DFT results

SiO2(100) surface (P2_1, No. 4), 13.0 Å film; LDA; E_vac − E_VBM: 7.15 eV [observed: SiO2 (amorphous): ionisation energy = 9.4 eV]
CuAgF4 (P2_1/c, No. 14), two-dimensional (2D) nanosheet, 2 layers; PET-MAD-S 1.6+D3(BJ) (machine-learned potential); cleaving energy: 0.69 J/m2
L10 ZnNi(110) surface, 3.8 Å film; PBE; average distance from each atom to its closest neighbor: 2.455 Å; film thickness (nucleus to nucleus): 2.287 Å; minimum distance between any two atoms: 2.416 Å
ordered Zr0.5Ti0.5O2(001) surface (I4_1/a, No. 88), 10.4 Å film; rigid-ion Morse (force field) (remark: doubtful: this method may have relaxed the cell to another structure than the given one); surface formation energy: 1.08 J/m2
L21 AlRu2Nb(110) surface, 6.4 Å film; r²SCAN; work function: 4.55 eV
ordered In0.5Ga0.5N (P3m1, No. 156), neutral In-on-Ga antisite, 36-atom cell; PBE; calculated largest energy gap near the Fermi level: 0.335 eV; calculated energy gap between occupied and unoccupied states: 0.335 eV [observed: In0.5Ga0.5N (alloy, wurtzite, P63mc): band gap = 1.75 eV (film, 295 K, optical absorption)]
IrCoSi2 (P21), (001) surface, 9.3 Å film; PBE; average distance from each atom to its closest neighbor: 2.358 Å; film thickness (nucleus to nucleus): 7.560 Å; minimum distance between any two atoms: 2.301 Å
AgLi (P4/mmm, No. 123); PBEsol; volumetric mass density: 6.357 g/cm3; average distance from each atom to its closest neighbor: 2.691 Å; avg. distance from Li to its 12 NNs: 2.827 Å; avg. distance from Ag to its 12 NNs: 2.827 Å [observed: AgLi (CsCl type, Pm-3m): density = 5.99 g/cm³]
NiFeYSi2 (I-4m2, No. 119); PBEsol; mean atomic volume: 14.4 A^3/atom
Al9Nb2Ti (C2/m, No. 12); PET-OMAD-S (machine-learned potential); mean atomic volume: 15.6 A^3/atom
MoTi(010) surface (Cmmm, No. 65), 7.0 Å film; LDA; electronic density of states near the Fermi level (within about 0.2 eV): 1.097 states/eV per atom
ordered KCl0.8Br0.2(11-20) surface (R-3m, No. 166), 9.1 Å film; PBE; average distance from each atom to its closest neighbor: 3.098 Å; film thickness (nucleus to nucleus): 7.179 Å; minimum distance between any two atoms: 3.071 Å
Al3Ti (Cmmm, No. 65), neutral Al-on-Ti antisite, 36-atom cell, Ti-rich; PBEsol; ΔE_f: 1.41 eV
Fe2CoNiB2 (Cm); PET-OMat-S (machine-learned potential); ΔH_f: -0.26 eV atom⁻¹
beta-Ga2O3 (C2/m), (100) surface, 18.2 Å film; SCAN; E_vac − E_VBM: 7.44 eV
zinc-blende CdO(110) surface, 9.0 Å film; PBEsol; average distance from each atom to its closest neighbor: 2.132 Å; film thickness (nucleus to nucleus): 7.186 Å
HfTiSi4 (Amm2), (010) surface, 5.4 Å film; PBEsol; work function: 4.32 eV
TiTaC2 (R-3m), P substituting for C, 1 in 14; r2SCAN+SOC (remark: doubtful: it includes the strain energy of another functional's geometry); energy of substitution: 1.67 eV
NiZnRb2Cl6 (P-3m1, No. 164); PBEsol; bulk elastic modulus: 19 GPa
Ge3Si5 (R3m); PBEsol; cell length a: 3.911 Å; c lattice constant: 38.23 Å
MnThSe3 (Cmcm, No. 63); HSE06 (remark: not the ground state); largest local spin magnetic moment μ_spin: 4.355 Bohr magnetons
AlLaSi (I4_1md, No. 109), Pb dopant on a Si site, 1 in 10; PBEsol; energy of substitution: 1.10 eV
anti-NiAs-type NbN; r²SCAN; electronic density of states near the Fermi level (within about 0.4 eV): 0.180 states/eV per atom
IrTi3Hf4Si8 (Pm, No. 6), neutral Hf-on-Ti antisite (site 1 of 3), 32-atom cell, from the pure elements; PET-OMat-S (machine-learned potential); ΔE_f: -0.04 eV